La₂BC₃ (space group Amm2, orthorhombic) by DFT (r2SCAN) => volume 18.0 Å³ per atom
Hg₃CdZn₂S₃Te₃ (space group Cm, monoclinic) by DFT (r2SCAN) => volume 28.2 Å³ per atom
elemental magnesium (space group Fm3̄m, cubic) by PET-MAD-S 1.6 (machine-learned potential) => volume 22.9 Å³ per atom; vs experiment: Mg (P63/mmc): volume 23.24 Å³/atom (diffraction)
PdNiSi2 (space group P21/m) by DFT (PBE) => volume 13.8 Å³ per atom
hafnium monosilicide (space group P6₃/mmc, hexagonal) by PET-OMat-S (machine-learned potential) => volume 20.1 Å³ per atom; vs experiment: HfSi (Pnma): volume 16.97 Å³/atom (diffraction)
Ca2NH (space group P-3m1) by MACE-MPA-0 (machine-learned potential) => volume 16.9 Å³ per atom; vs experiment: Ca2NH (Fd-3m): volume 16.28 Å³/atom (293 K, diffraction)
TaNb3O8 (space group Pmmm) by DFT (PBEsol) => volume 11.7 Å³ per atom
L12 AuAg₃ (space group Pm3̄m, cubic) by DFT (PBEsol) => volume 16.7 Å³ per atom
InGa2AlP4 (space group Aem2) by DFT (PBE) => volume 22.1 Å³ per atom
ScKSTe (space group R3m, rhombohedral) by PET-OMat-S (machine-learned potential) => volume 27.8 Å³ per atom
TiZrO4 (space group P21) by DFT (PBE) => volume 10.9 Å³ per atom
Sn₄TeS₃Se₄ (space group P3m1, trigonal) by revPBE+D3(BJ) (remark: doubtful: it relaxed to a cell whose proportions differ from the given one's by over 8%) => volume 24.9 Å³ per atom